First-principles data

Formula, Space group, Case, Method, Remark, Result, observed
C18H14N2O2S2, "P21/c, #14", -, DD-r²SCANH, -, theoretical minimum direct band gap 3.550 eV, optical gap = 2.46 eV (diffuse reflectance)
orthorhombic BaSi2, Pnma, +2.4% biaxial strain in the (100) plane, r²SCANh, -, theoretical minimum direct band gap 1.493 eV, "BaSi2 (Pnma): smallest direct gap = 1.39 eV (film, 500 nm, 295 K, direct absorption edge from photocurrent spectrum)"
PbZrO3, "Pbam, #55", -, hybrid DFT (HSE06), -, theoretical minimum direct band gap 3.920 eV; hole effective mass (harmonic mean over directions) 0.641 m₀, -
Cs2NaP, "P63/mmc, #194", same cell size and shape as Rb2NaP, B1WC, -, theoretical minimum direct band gap 1.632 eV, -
Ga6BAs7, "R3m, #160", same cell size and shape as Al6BAs7, DFT (PBEsol), doubtful: the gap is so narrow that the bands may be crossed or inverted, theoretical minimum direct band gap 0.057 eV, -
MgAl2GeO6, P-3m1, -0.8% biaxial strain in the (0001) plane, QSGW, -, theoretical minimum direct band gap 4.232 eV, -
t-Se, -, under +1.5% shear between [0001] and [1-100], rev-vdW-DF2, doubtful: it relaxed to a cell whose proportions differ from the given one's by over 8%, theoretical minimum direct band gap 0.478 eV, unstrained Se (P3221): smallest direct gap = 1.95 eV (at an unstated temperature)
In2Si2O7, "C2/m, #12", "+1.6% strain along the [001] axis, no transverse cell relaxation", hybrid DFT (HSE06), -, theoretical minimum direct band gap 4.700 eV; E_strained − E_unstrained 2.048 meV per atom; uniaxial stress σ (positive in tension) 3.855 GPa, -
Mg2Pb2Zn3S7, "Cm, #8", -, TPSS, -, theoretical minimum direct band gap 1.852 eV, -
H8TiN2F6, "P-3m1, #164", at 2 GPa, DD-r²SCANH, -, theoretical minimum direct band gap 10.24 eV; median ħω of optical transitions 18.67 eV, -
C4H8N10S8, "P-1, #2", -, HSE06+D3(BJ), -, theoretical minimum direct band gap 2.026 eV; Hill shear modulus 7.41 GPa; E_Hill 19.37 GPa; Poisson's ratio from the Hill-averaged bulk and shear moduli 0.307, -
Ba3CaHf2O8, "P-3m1, #164", -, r²SCAN0, -, theoretical minimum direct band gap 6.312 eV, -
ZnWN2, "P63mc, #186", at 20 GPa, LAK, -, theoretical minimum direct band gap 1.756 eV, -
AgSc4AlSe8, "P-42m, #111", -, MS2, -, theoretical minimum direct band gap 1.891 eV, -
YTaO4, "P-4m2, #115", at 10 GPa, DFT (r2SCAN), -, theoretical minimum direct band gap 3.316 eV, "YTaO4 (C2/c) at ambient pressure: optical gap = 5.0 eV (single crystal, absorption edge from Tauc plots of polarized transmittance)"
KFeSe2, "C2/c, #15", -1.5% equibiaxial strain in (001), AM05, -, theoretical minimum direct band gap 0.611 eV, -
wurtzite InAs, -, -, hybrid DFT (HSE06), -, theoretical minimum direct band gap 0.470 eV, "InAs (wurtzite, P63mc): band gap = 0.44 eV (nanostructure, 300 K, polarized photocurrent spectroscopy)"
C2H2N2S, Pnma, at 2 GPa, PBE0, -, theoretical minimum direct band gap 3.913 eV, -
C4H6N2Te2Ge, "Pmmn, #59", at 4 GPa, CAM-B3LYP+SOC, -, theoretical minimum direct band gap 5.515 eV, -
BaCaTi2O6, "Pmm2, #25", -1.2% equibiaxial strain in (100), hybrid DFT (HSE06), -, theoretical minimum direct band gap 3.756 eV, -
ordered In0.75Ga0.25Se, "R3m, #160", -1% equibiaxial strain in (0001), r²SCAN-L, -, theoretical minimum direct band gap 1.032 eV, -
RbBeP, P63/mmc, -, mBEEF, -, theoretical minimum direct band gap 1.629 eV, -
CdB2O4, I4/m, -, evGW@r²SCAN, -, theoretical minimum direct band gap 6.698 eV, -
trirutile Li2TiF6, -, at 9 GPa, M08-HX, -, theoretical minimum direct band gap 10.86 eV, -